Calculated properties

crystal	symmetry	theory	remark	result	experiment
SnAu2K2S4	P-1	r2SCAN	-	lattice constant a 7.365 Å; lattice constant b 8.288 Å; lattice constant c 9.175 Å; cell angle β 82.50 degrees; cell angle γ 68.62 degrees	-
tetratitanium heptoxide (Ti4O7)	P-1	optB88-vdW	-	lattice constant a 5.601 Å; lattice constant b 6.916 Å; lattice constant c 7.140 Å; cell angle α 64.26 degrees; cell angle β 71.31 degrees; cell angle γ 75.31 degrees	a = 5.593 Å (X-ray diffraction, on the paper's own axes)
Nb2C	Pnma	r2SCAN	-	lattice constant a 10.973 Å; lattice constant b 3.093 Å; lattice constant c 4.976 Å	-
CuHgSe2O6	P2_1/c	r2SCAN+U	-	lattice constant a 7.588 Å; lattice constant b 10.456 Å; lattice constant c 7.494 Å; cell angle β 94.76 degrees	-
Ba2B10O17	P-1	AM05	it relaxed far from the starting structure	lattice constant a 6.763 Å; lattice constant b 10.063 Å; lattice constant c 10.229 Å; cell angle α 75.12 degrees; cell angle β 82.50 degrees; cell angle γ 72.22 degrees	-
hexagonal vanadium disilicide	-	LDA	-	lattice constant a 4.492 Å; lattice constant c 6.274 Å	a = 4.6, c = 6.4 Å (hexagonal)
TiBi12O20	I23	r2SCANh	-	lattice constant a 10.195 Å	a = 10.176 Å (γ, bcc sillenite)
In4P6S18	P2_1/c	LDA	-	lattice constant a 6.661 Å; lattice constant b 10.378 Å; lattice constant c 17.941 Å; cell angle β 107.47 degrees	-
rubidium iron molybdate (RbFeMo2O8)	P-3m1	HSE06	-	lattice constant a 5.695 Å; lattice constant c 7.702 Å	a = 5.69, c = 7.48 Å
thortveitite-type manganese pyrophosphate	-	revPBE	-	lattice constant a 6.798 Å; lattice constant b 8.718 Å; lattice constant c 4.645 Å; cell angle β 103.66 degrees	a = 6.62, b = 8.578, c = 4.538 Å (powder, 296 K, X-ray diffraction, on the paper's own axes)
triclinic ruthenium tetraphosphide	-	optB88-vdW	-	lattice constant a 4.768 Å; lattice constant b 7.220 Å; lattice constant c 7.608 Å; cell angle α 111.05 degrees; cell angle β 90.38 degrees; cell angle γ 100.54 degrees	a = 4.713 Å (diffraction, on the paper's own axes)
D024 Pd3Ti	P6_3/mmc	rev-vdW-DF2	-	lattice constant a 5.512 Å; lattice constant c 9.003 Å	a = 5.48 Å (hexagonal)
Nb4Ba5O15	P-3m1	AM05	-	lattice constant a 5.778 Å; lattice constant c 11.775 Å	a = 5.79, c = 11.75 Å (Ba5Ta4O15 type)
perovskite barium zirconium sulfide	-	vdW-DF3-opt2	-	lattice constant a 7.097 Å; lattice constant b 9.972 Å; lattice constant c 6.967 Å	a = 7.06, b = 9.981, c = 7.025 Å (on the paper's own axes)
rock-salt yttrium antimonide	-	r2SCANh	-	lattice constant a 6.209 Å	a = 6.165 Å (diffraction)
chalcopyrite copper gallium telluride	I-42d	B3LYP	-	lattice constant a 6.178 Å; lattice constant c 12.257 Å	a = 6.013, c = 11.93 Å (chalcopyrite, 298 K)
platinum (Pt)	-	PBE+D3	-	lattice constant a 3.928 Å	a = 3.915 Å (fcc, 291 K)
Cs2SnI6	Fm-3m	revPBE+D3	-	lattice constant a 11.697 Å	a = 11.534 Å (10 K, time-of-flight neutron powder diffraction)
Sn3Lu5	P6_3/mcm	r2SCANh	-	lattice constant a 8.721 Å; lattice constant c 6.369 Å	-
Re2P	Pnma	r2SCAN	-	lattice constant a 5.528 Å; lattice constant b 2.946 Å; lattice constant c 10.054 Å	a = 5.54, b = 2.939, c = 10.04 Å (diffraction, on the paper's own axes)
La10OSe14	I4_1/acd	r2SCAN+rVV10	-	lattice constant a 15.925 Å; lattice constant c 21.052 Å	a = 15.888, c = 21.014 Å (153 K, diffraction)
SrGeO3	Pm-3m	PBE0	-	lattice constant a 3.796 Å	-
AlB2-type hafnium diboride	-	optB86b-vdW	-	lattice constant a 3.138 Å; lattice constant c 3.483 Å	a = 3.14, c = 3.48 Å (powder)
low-barium disilicate	-	BLYP	-	lattice constant a 13.825 Å; lattice constant b 7.851 Å; lattice constant c 4.763 Å	a = 13.538, b = 7.696, c = 4.636 Å (powder XRD, on the paper's own axes)